Simulation summary

At the GGA-PBEsol level, MgGeN₂ (space group No. 160) (-1.5% biaxial strain parallel to (0001)) shows a polycrystalline shear modulus in the Voigt-Reuss-Hill approximation of 70.89 GPa, a Young's modulus (Voigt–Reuss–Hill average) of 184.2 GPa, a C11 of 288.2 GPa, a C12 of 108.2 GPa, a C13 of 65.50 GPa and a C33 of 322.3 GPa. As measured, unstrained BaAlSiH (P3m1) has a = 4.309 Å (powder). At the GGA-PBEsol level, BaAlSiH (space group No. 156) (-0.8% [0001] uniaxial strain) shows a length of lattice vector a of 4.306 Å, a lattice parameter c of 5.041 Å, a mass per unit volume of 3.967 g cm⁻³, an average nearest-neighbor distance of 2.140 Å, a shortest Si–neighbor distance in the first coordination shell of 2.514 Å and a first-shell Si bond distance (max.) of 2.514 Å. According to LDA+U, the lithium titanium oxide LiTiO₂ (space group No. 164) has an average volume per atom of 9 A^3/atom. According to r2SCAN+D4, ZnSiN2 (space group R3m) (+0.75% biaxial strain in the (0001) plane) has an electron effective mass m* of 0.25 m_e. At the r²SCAN level, body-centered cubic Rb (under biaxial strain of +2.4% in the (111) plane, other dimensions fixed) shows an ab-plane ρ × λ of 27.34 10⁻¹⁶ Ω m², an out-of-plane (c-axis) ρλ product of 27.45 10⁻¹⁶ Ω m², an E_strained − E_unstrained of 2.058 meV/atom and a mean biaxial stress (tension positive) of 0.139 GPa. At the GGA-PBEsol level, Al₃PSb₂ (space group No. 119) (sheared by +3.38% between the [001] and [100] axes) shows a wavenumber of the lowest-lying optical phonon at the Brillouin zone centre (negative if imaginary) of 57.94 1/cm, an average lattice thermal conductivity at 300 K of 20.83 W/m-K, an in-plane (⊥ c) lattice thermal conductivity at 300 K of 23.72 W/m-K and a direction-averaged lattice contribution to the thermal conductivity at 300 K with every element isotopically pure of 21.12 W/m-K. According to GGA-PBEsol, Y₃Tl₂Zn intermetallic (space group No. 164) has an average volume per atom of 25 A^3/atom. At the PET-OMAD-S (machine-learned potential) level, NaLiS (space group F-43m) shows an average volume per atom of 19 A^3/atom.